First-principles data

formula & space group & case & theory & remark & result & measured \\
\hline
SrGa2 & P6/mmm, no. 191 & - & DFT-PBEsol & - & volume per atom 25.1 Å³ per atom & - \\
MnFe2Pt2Ni7 & Pmm2, no. 25 & - & PET-OMat-S (machine-learned potential) & - & volume per atom 12.0 Å³ per atom & - \\
Zn5SSe2Te2 & R3m, no. 160 & +1.2% uniaxial deformation along [11-20] & DFT-PBE & - & cell parameter a 4.148 Å; unit-cell parameter c 50.64 Å; density 5.057 g/cm³; mean nearest-neighbour (NN) spacing 2.483 Å; shortest Te nearest-neighbour distance 2.606 Å; maximum first-shell bond length around tellurium 2.667 Å & - \\
Pb4S2SeTe & R3m, no. 160 & -2% equibiaxial strain in (0001) & DFT-PBE & - & cell parameter a 4.293 Å; unit-cell parameter c 43.84 Å; density 7.828 g/cm³; mean nearest-neighbour (NN) spacing 3.044 Å; shortest Pb nearest-neighbour distance 2.995 Å; maximum first-shell bond length around lead 3.234 Å & - \\
PbCd3Se2Te2 & R3m, no. 160 & - & DFT (r2SCAN) & doubtful: it includes the strain energy of another functional's geometry & formation energy -0.52 eV atom⁻¹ & - \\
CoCrS2Br2 & - & nanosheet & optB86b-vdW & - & net magnetic moment μ 0.50 μB/atom & - \\
AuAlTi2O6 & Pmm2, no. 25 & - & LAK & doubtful: it includes the strain energy of another functional's geometry & formation energy -2.52 eV atom⁻¹ & - \\
Mo2S3Se & P2_1/m, no. 11 & - & r²SCAN+D3(BJ) & - & shortest Se nearest-neighbour distance 2.520 Å; maximum first-shell bond length around selenium 2.522 Å & - \\
GaAl5N5As & P3m1 & - & DFT (LDA) & doubtful: it includes the strain energy of another functional's geometry & formation energy -1.37 eV atom⁻¹ & - \\
ZrAsBr & - & sheet, +2.4% uniaxial strain in its plane, at right angles to a shortest lattice vector, other dimensions held & PET-OMat-S (machine-learned potential) & - & elastic strain energy 3.764 meV/atom; 2D uniaxial stress σ (positive in tension) 1.138 N/m & - \\
PbSc2ZrO6 & P4/mmm, no. 123 & - & DFT-PBEsol & - & volume per atom 12.4 Å³ per atom & - \\
Ce3ZrO8 & P4/mmm, no. 123 & - & DFT (r2SCAN) & - & volume per atom 12.8 Å³ per atom & - \\
Bi3AlO6 & R3, no. 146 & -1.5% equibiaxial strain in (0001) & DFT-PBE & - & cell parameter a 5.738 Å; unit-cell parameter c 15.22 Å; density 8.605 g/cm³; mean nearest-neighbour (NN) spacing 2.070 Å; shortest O nearest-neighbour distance 1.924 Å; maximum first-shell bond length around oxygen 2.011 Å & - \\
β-quartz SiO2 & - & +1.5% uniaxial deformation along [1-100] & BKS (force field) & - & volume per atom 13.9 Å³ per atom & unstrained SiO2 (P6222): volume 13.23 Å³/atom (diffraction) \\
AlB2P3 & P3m1, no. 156 & +1% axial strain along [0001] at fixed cross-section & HSE06@PBE & - & calculated E_g 0.87 eV & - \\
LiCoRe2O8 & C2/c, no. 15 & - & PBE+U & - & formation energy -1.97 eV atom⁻¹ & - \\
KAuSeO6 & P312, no. 149 & - & SevenNet-0 (machine-learned potential) & - & volume per atom 15.8 Å³ per atom & - \\
CdHgSTe & Pmm2, no. 25 & - & DFT-PBEsol & - & formation energy -0.29 eV atom⁻¹ & - \\
SnSi7 & P2_1/m, no. 11 & +1.6% uniaxial deformation along [001] & DFT (LDA) & - & maximum first-shell bond length around tin 2.688 Å; average Poisson strain -0.434 % & - \\
CoNiC2O6 & R-3, no. 148 & - & DFT-PBE & - & volume per atom 9.4 Å³ per atom & - \\
CsRbSnF6 & P3m1 & +2% biaxial strain in the (10-10) plane & DFT-PBEsol & - & calculated E_g 5.38 eV & - \\
ThAu2Al2 & P4/nmm & +0.75% biaxial strain in the (110) plane & DFT (r2SCAN) & - & electronic density of states near the Fermi level (within about 0.2 eV) 0.363 states/eV per atom; elastic strain energy 1.376 meV/atom; average in-plane normal stress (+ tensile, − compressive) 1.477 GPa & - \\
BaSiO3 & Amm2, no. 38 & +1% equibiaxial strain in (001) & DFT-PBEsol & - & calculated E_g 2.83 eV & - \\
Cd3Sn2ZnO6 & P4mm, no. 99 & - & rVV10 & - & cell parameter a 4.132 Å; unit-cell parameter c 11.64 Å; density 6.150 g/cm³; mean nearest-neighbour (NN) spacing 2.223 Å & - \\